{"formula": "W₂SnS₆", "sg": "P3m1", "xc": "r2SCAN+D3(BJ)", "unit-cell parameter a [Å]": 3.302, "c-axis length [Å]": 18.45, "density [g/cm^3]": 6.467, "mean nearest-neighbour distance [Å]": 2.462, "min. Sn–1NN distance [Å]": 2.513, "maximum first-shell Sn–neighbour separation r_max [Å]": 2.514}
{"formula": "LaAuZn2Si", "sg": "Imm2", "xc": "DFT (r2SCAN)", "unit-cell parameter a [Å]": 4.267, "lattice parameter b [Å]": 4.300, "c-axis length [Å]": 10.55, "density [g/cm^3]": 8.488, "mean nearest-neighbour distance [Å]": 2.642}
{"formula": "Ba₆SnO₈", "sg": "Fm3̄m", "xc": "hybrid DFT (HSE06)", "unit-cell parameter a [Å]": 10.75, "density [g/cm^3]": 5.726, "mean nearest-neighbour distance [Å]": 2.438, "min. Sn–1NN distance [Å]": 2.153, "maximum first-shell Sn–neighbour separation r_max [Å]": 2.153}
{"formula": "SrCu6F8", "sg": "R-3", "xc": "DFT (r2SCAN)", "unit-cell parameter a [Å]": 8.540, "c-axis length [Å]": 8.838, "density [g/cm^3]": 5.540, "mean nearest-neighbour distance [Å]": 2.006, "min. Cu–1NN distance [Å]": 1.962, "maximum first-shell Cu–neighbour separation r_max [Å]": 2.159}
{"formula": "InGa₅Te₃Se₃", "sg": "Cm", "case": "-0.5% isotropic strain within the (001) plane", "xc": "r2SCAN+D3(BJ)", "unit-cell parameter a [Å]": 17.06, "lattice parameter b [Å]": 3.949, "c-axis length [Å]": 10.41, "density [g/cm^3]": 5.287, "mean nearest-neighbour distance [Å]": 2.511, "min. Te–1NN distance [Å]": 2.633}
{"formula": "Mg2ZnAl2", "sg": "P2/m", "xc": "DFT (PBEsol)", "remark": "doubtful: the k-mesh, or the interpolation on it, may be too coarse", "unit-cell parameter a [Å]": 4.573, "lattice parameter b [Å]": 2.905, "c-axis length [Å]": 7.177, "interaxial angle β in the conventional cell [deg]": 107.7}
{"formula": "SnSeO", "sg": "P3₁", "case": "+1% isotropic strain within the (0001) plane", "xc": "DFT (r2SCAN)", "unit-cell parameter a [Å]": 6.231, "c-axis length [Å]": 6.874, "density [g/cm^3]": 4.605, "mean nearest-neighbour distance [Å]": 2.147, "min. Sn–1NN distance [Å]": 1.960, "maximum first-shell Sn–neighbour separation r_max [Å]": 1.977}
{"formula": "Ti₂MoPd", "sg": "P4/mmm", "xc": "DFT (r2SCAN)", "unit-cell parameter a [Å]": 3.163, "c-axis length [Å]": 6.248, "density [g/cm^3]": 7.919, "mean nearest-neighbour distance [Å]": 2.707}
{"formula": "LaPdAuSn2", "sg": "P4/nmm", "case": "+1.5% uniaxial strain along [110]", "xc": "DFT (r2SCAN)", "unit-cell parameter a [Å]": 4.693, "c-axis length [Å]": 10.71, "density [g/cm^3]": 9.568, "mean nearest-neighbour distance [Å]": 2.821, "min. Pd–1NN distance [Å]": 2.587, "maximum first-shell Pd–neighbour separation r_max [Å]": 2.675}
{"formula": "NiAs-type niobium monosulfide", "case": "uniaxial strain ε = -1.5% along [11̄00]", "measured": "unstrained NbS (NiAs type, P63/mmc): a = 3.32, c = 6.46 Å", "xc": "DFT (r2SCAN)", "unit-cell parameter a [Å]": 3.265, "c-axis length [Å]": 6.658, "density [g/cm^3]": 6.684, "mean nearest-neighbour distance [Å]": 2.520, "min. S–1NN distance [Å]": 2.520, "maximum first-shell S–neighbour separation r_max [Å]": 2.523}
{"formula": "Ru5Rh", "sg": "C2/m", "case": "+2.4% biaxial strain in the (001) plane", "xc": "DFT (r2SCAN)", "unit-cell parameter a [Å]": 9.975, "lattice parameter b [Å]": 2.766, "c-axis length [Å]": 12.48, "density [g/cm^3]": 12.09, "mean nearest-neighbour distance [Å]": 2.625, "min. Rh–1NN distance [Å]": 2.648}
{"formula": "BaCaZnSe₃", "sg": "P2₁/m", "xc": "DFT (r2SCAN)", "unit-cell parameter a [Å]": 4.247, "lattice parameter b [Å]": 11.05, "c-axis length [Å]": 7.386, "density [g/cm^3]": 4.798, "mean nearest-neighbour distance [Å]": 2.686}
{"formula": "Ga₂PAs", "sg": "P4̄m2", "xc": "DFT (r2SCAN)", "unit-cell parameter a [Å]": 3.929, "c-axis length [Å]": 11.11, "density [g/cm^3]": 4.750, "mean nearest-neighbour distance [Å]": 2.399}
{"formula": "FePd₇", "sg": "I4/mmm", "xc": "DFT (PBEsol)", "unit-cell parameter a [Å]": 3.854, "c-axis length [Å]": 15.38, "density [g/cm^3]": 11.64, "mean nearest-neighbour distance [Å]": 2.690}
{"formula": "Cs₂PbHgCl₆", "sg": "Fm3̄m", "case": "uniaxial strain ε = -2.4% along [111]", "xc": "hybrid DFT (HSE06)", "unit-cell parameter a [Å]": 11.01, "density [g/cm^3]": 4.418, "mean nearest-neighbour distance [Å]": 2.916, "min. Cl–1NN distance [Å]": 2.669, "maximum first-shell Cl–neighbour separation r_max [Å]": 2.834, "average transverse strain [%]": 0.894}
{"formula": "C₄H₂₀B₄Cl₂N₂O₆", "sg": "P1̄", "case": "uniaxial strain ε = +1.6% along [010]", "xc": "HSE06+D3", "unit-cell parameter a [Å]": 5.218, "lattice parameter b [Å]": 8.697, "c-axis length [Å]": 9.167, "density [g/cm^3]": 1.412, "mean nearest-neighbour distance [Å]": 1.152, "min. H–1NN distance [Å]": 0.981}
{"formula": "Ba₂Nb₅O₉", "sg": "P4/mmm", "case": "+3% isotropic strain within the (001) plane", "measured": "unstrained Ba2Nb5O9 (P4/mmm): a = 4.17, c = 12.228 Å (diffraction)", "xc": "DFT (r2SCAN)", "unit-cell parameter a [Å]": 4.305, "c-axis length [Å]": 12.02, "density [g/cm^3]": 6.585, "mean nearest-neighbour distance [Å]": 2.175, "min. Ba–1NN distance [Å]": 2.861, "maximum first-shell Ba–neighbour separation r_max [Å]": 3.045}
{"formula": "Hf₄AlC₂Se", "sg": "P6̄m2", "case": "+0.75% isotropic strain within the (0001) plane", "xc": "DFT (r2SCAN)", "unit-cell parameter a [Å]": 3.370, "c-axis length [Å]": 13.28, "density [g/cm^3]": 10.73, "mean nearest-neighbour distance [Å]": 2.433, "min. Se–1NN distance [Å]": 2.746, "maximum first-shell Se–neighbour separation r_max [Å]": 2.746}
{"formula": "TiWNbC₃", "sg": "P3m1", "xc": "DFT (r2SCAN)", "unit-cell parameter a [Å]": 3.104, "c-axis length [Å]": 7.614, "density [g/cm^3]": 9.426, "mean nearest-neighbour distance [Å]": 2.187}
{"formula": "NbSn₂SSe₅", "sg": "P3m1", "xc": "r2SCAN+D3(BJ)", "unit-cell parameter a [Å]": 3.694, "c-axis length [Å]": 18.43, "density [g/cm^3]": 5.774, "mean nearest-neighbour distance [Å]": 2.643, "min. Nb–1NN distance [Å]": 2.638, "maximum first-shell Nb–neighbour separation r_max [Å]": 2.640}
{"formula": "plutonium tribromide (PuBr₃)", "case": "nanosheet", "xc": "DFT (PBEsol)", "unit-cell parameter a [Å]": 3.953, "lattice parameter b [Å]": 8.972, "mean nearest-neighbour distance [Å]": 2.901, "vertical distance between the top and bottom atoms [Å]": 4.403}
{"formula": "epsilon-Fe2N-type ditungsten carbide", "case": "+2% isotropic strain within the (112̄0) plane", "measured": "unstrained W2C (hexagonal): density = 17.34 g/cm³ (theoretical density); unstrained W2C (ε-Fe2N type, P-31m): a = 5.184, c = 4.721 Å (powder, quenched from 2370-2670 K, neutron diffraction)", "xc": "DFT (r2SCAN)", "unit-cell parameter a [Å]": 5.293, "c-axis length [Å]": 4.843, "density [g/cm^3]": 16.41, "mean nearest-neighbour distance [Å]": 2.107, "min. C–1NN distance [Å]": 2.094, "maximum first-shell C–neighbour separation r_max [Å]": 2.148}
{"formula": "chalcopyrite CdGeAs2", "sg": "I-42d", "case": "at 0.5 GPa", "measured": "CdGeAs2 (I-42d) at ambient pressure: density = 5.6 g/cm³ (crystalline state); CdGeAs2 (tetragonal, I-42d) at ambient pressure: a = 5.943, c = 11.217 Å", "xc": "DFT (r2SCAN)", "unit-cell parameter a [Å]": 5.970, "c-axis length [Å]": 11.27, "density [g/cm^3]": 5.537, "mean nearest-neighbour distance [Å]": 2.491, "min. Ge–1NN distance [Å]": 2.441, "maximum first-shell Ge–neighbour separation r_max [Å]": 2.441}
{"formula": "Pb₅HgSe₆", "sg": "C2/m", "case": "-1.5% isotropic strain within the (001) plane", "xc": "hybrid DFT (HSE06)", "unit-cell parameter a [Å]": 7.380, "lattice parameter b [Å]": 12.67, "c-axis length [Å]": 7.631, "density [g/cm^3]": 8.435, "mean nearest-neighbour distance [Å]": 2.942, "min. Pb–1NN distance [Å]": 2.973}